[PBEsol] Mg5ZnTe6 [P31m, trigonal]: hole mass (harmonic mean over directions) = 0.395 m_e, shear modulus (Hill average) = 12.43 GPa, Young's modulus (Hill average) = 33.67 GPa, highest zone-centre vibration of the computed cell = 258.9 cm⁻¹, energy of mixing from ZnTe and MgTe in the P63mc structure = 7.151 meV/atom, Poisson's ratio (Hill average) = 0.354
[r²SCAN+D4] cristobalite-type PNO [I212121, orthorhombic]: static dielectric constant = 6.0
[r2SCAN] CsRb4Cl5 [Immm, orthorhombic]: lowest optical phonon at the zone centre (negative if imaginary) = 34.30 cm⁻¹, mean electronic relative permittivity = 2.262, long-wavelength refractive index (mean over directions) = 1.504
[SCAN0] CsInBiH [P3m1, trigonal] (remark: doubtful): computed smallest direct gap = 1.061 eV
[PBEsol] Ag2PbSnCl6 [R3]: volume = 26.7 Å³ per atom
[LDA] 4H-gallium selenide, +2% uniaxial strain along [11-20], other dimensions held: computed band gap = 0.54 eV [expt.: GaSe (P63mc): band gap = 3.0 eV (film, 2 layers, 77 K, scanning tunnelling spectroscopy)]
[PBEsol+DMFT] MgSc3Ru2 [P4/mmm]: largest lasting moment of a d shell in the paramagnet = 0.000 μB, largest instantaneous moment of a d shell = 1.427 μB, mass enhancement of the quasiparticles = 1.029
[PBEsol] Y4Bi3Sb [Cmmm, orthorhombic]: density of states within about 0.2 eV of the Fermi level = 0.147 states/eV per atom, shear modulus (Hill average) = 34.10 GPa, Young's modulus (Hill average) = 86.25 GPa, Poisson's ratio (Hill average) = 0.265, longitudinal speed of sound in a polycrystal = 3.727 km/s, transverse speed of sound in a polycrystal = 2.109 km/s
[rev-vdW-DF2] Sn3Ge3Se2Te4 [Cm, monoclinic] (remark: doubtful: the cell's symmetry or starting geometry may have kept it from a lower structure): computed smallest direct gap = 0.384 eV
[PBEsol] Mg2Co3Ga [R-3m, rhombohedral], +1% biaxial strain in the (0001) plane: net magnetic moment = 0.59 μB per atom
[r2SCAN] barium trisulfide [Aea2, orthorhombic], -2.4% uniaxial strain along [010]: lowest optical phonon at the zone centre (negative if imaginary) = 40.86 cm⁻¹, mean electronic relative permittivity = 4.528, long-wavelength refractive index (mean over directions) = 2.128
[MACE-MPA-0 (machine-learned potential)] Al4NP2Sb [P-4m2]: lowest optical phonon at the zone centre (negative if imaginary) = 69.09 cm⁻¹
[r2SCAN] CuInSSe [I212121, orthorhombic], -2.25% uniaxial strain along [001]: lowest optical phonon at the zone centre (negative if imaginary) = 60.73 cm⁻¹
[r2SCAN] Cd2BeSeTe2 [Imm2]: density = 5.504 g/cm³, mean distance to the nearest neighbour = 2.589 Å, lattice constant a = 4.244 Å, lattice constant b = 4.301 Å, lattice constant c = 18.77 Å, mean distance from the Be site to its 4 nearest neighbours = 2.446 Å
[MN12-SX] AgBi3S6 [P-1, triclinic], +1.6% uniaxial strain along [010]: computed band gap = 0.00 eV
[r2SCAN] B3PAsSb [Cm, monoclinic], -1.6% uniaxial strain along [100]: volume = 14.1 Å³ per atom